| Compound | Symmetry | Case | lab value | Theory | Result |
|---|---|---|---|---|---|
| thallium tantalum fluoride TlTaF8 | Amm2 | - | - | GW (G0W0 from r2SCAN) | theoretical smallest direct gap 4.888 eV; median energy of optical transitions 13.18 eV |
| W2SSe3 | P3m1 | - | - | r2SCAN-L | theoretical smallest direct gap 1.272 eV |
| rubidium thallium tantalum selenide RbTl2TaSe4 | I-42m | - | - | DD-r2SCANH | theoretical smallest direct gap 3.259 eV |
| Zn4Ca2S5Te | P3 | - | - | r2SCAN | theoretical smallest direct gap 2.373 eV |
| strontium calcium bismuth oxide SrCa4Bi2O2 | Pmm2 | - | - | LAK | theoretical smallest direct gap 0.631 eV |
| lithium tantalum niobium oxide Li4Ta3NbO12 | Im-3m | - | - | HSE06 | theoretical smallest direct gap 3.558 eV |
| orthorhombic ZnSiN2 | Pna21 | strained +3% in shear between [001] and [100] | - | HSE06 | theoretical smallest direct gap 5.156 eV; directional harmonic mean hole mass ⟨1/mh*⟩⁻¹ 1.125 m₀; E_strained − E_unstrained 2.965 meV/atom; τ_shear 3.075 GPa |
| BN | F-43m | - | BN (hexagonal (layered), P63/mmc): smallest direct gap 6.42 eV (film, 300 K, photocurrent excitation spectroscopy) | RS-DDH | theoretical smallest direct gap 11.09 eV; median energy of optical transitions 14.65 eV |
| tin platinum selenide SnPt2Se6 | C2/m | - | - | r2SCAN+D3(BJ) | theoretical smallest direct gap 1.210 eV |
| magnesium zinc sulfide MgZnS2 | P3m1 | - | - | evGW0@r2SCAN | theoretical smallest direct gap 4.417 eV |
| Hg4ZnSeTe4 | Imm2 | - | - | HSE06 | theoretical smallest direct gap 0.181 eV |
| TlSe-type InTlTe2 | - | -3% equibiaxial strain in (100) | - | r2SCAN | theoretical smallest direct gap 0.954 eV |
| lanthanum yttrium oxide La7YO12 | Pm | under 12 GPa pressure | - | HSE06 | theoretical smallest direct gap 3.955 eV; median energy of optical transitions 10.25 eV |
| CaZn2O3 | Immm | - | - | HSE06 | theoretical smallest direct gap 3.608 eV |
| orthorhombic-I ZrO2 | - | -1.6% equibiaxial strain in (001) | unstrained ZrO2 (monoclinic, P21/c): smallest direct gap 5.3 eV (electron energy loss spectroscopy) | vdW-DF2 | theoretical smallest direct gap 3.843 eV |
| B3N2As | R32 | -1.5% equibiaxial strain in (0001) | - | rVV10 | theoretical smallest direct gap 1.556 eV |